formula	space group	measured	functional	remark	magnetic moment [Bohr magnetons per atom]
Pd6CuAl	P4/mmm	-	r²SCAN	-	0.00
La₃B₂N₄	Immm, no. 71	-	r²SCAN	-	0.00
BaCa(CO₃)₂	R3m, no. 160	-	r²SCAN	-	0.00
Mn₃PtO₆	Cmmm, no. 65	-	r²SCAN+U	-	1.12
ScTiFe3Si	P63mc	-	r²SCAN	-	0.69
Rb₂Te	R-3, no. 148	-	r²SCAN+rVV10	-	0.00
Li₃CuBe₂Se₄	I-42m, no. 121	-	r²SCANh	-	0.00
MgIrSb	F-43m, no. 216	-	r²SCAN	-	0.00
Nb₂FeSi₂	C2/m, no. 12	-	r²SCAN	-	0.00
PdTe₂	P-3m1, no. 164	-	r²SCAN	-	0.00
shandite-type Ni₃Pb₂Se₂	-	-	GGA-PBE	-	0.00
HfNiBC	Cmcm, no. 63	-	r²SCAN	the magnetic order is undecided	0.09
CaFe2Co2B4	P-4	-	r²SCAN	-	0.00
AuSBr₇	Cm, no. 8	-	r²SCAN+rVV10	-	0.00
ScAsSe	P4/nmm, no. 129	-	r²SCAN	-	0.00
LiMn₂O₄	Imma, no. 74	-	r²SCAN	-	0.00
LiInHfO₄	Imma, no. 74	-	r²SCAN	-	0.00
Li4Fe3RuO8	Pm	-	r²SCAN+U	-	0.00
CaCrB₂O₅	P-1, no. 2	-	r²SCAN+U+rVV10	-	0.00
hexagonal Gd(OH)₃	-	saturation moment per atom = 0.9986 μB (powder, in a saturating field, 2 K, SQUID magnetisation)	GGA-PBE	-	0.00
KOH	I4/m	-	GGA-PBE	-	0.00
NbCoP	P6₃/mmc, no. 194	-	r²SCAN	-	0.00
BaCdSb₂	I4/mmm, no. 139	-	r²SCAN+rVV10	-	0.00
KCaBr₃	Pnma, no. 62	-	r²SCAN+rVV10	-	0.00